Simulation summary

## AlSb, (110) face, 17.4-Å-thick slab
DFT (PBEsol) results
IP: 4.85 eV
experiment: ionisation energy 5.22 eV ((110) face)

## Cd3F2BrCl3 [Fmm2]
optB88-vdW results
electron effective mass m*: 0.31 m₀

## α-Mg3Sb2, Ag(Mg) center (7-fold site), 1 in every 18 substituted
PET-MAD-S 1.6 (machine-learned potential) results
substitution energy E_sub: 1.03 eV

## Y2AlSi2 [Immm, #71], (100) face, 4.1-Å-thick slab
DFT (PBEsol) results
vacuum work function: 3.60 eV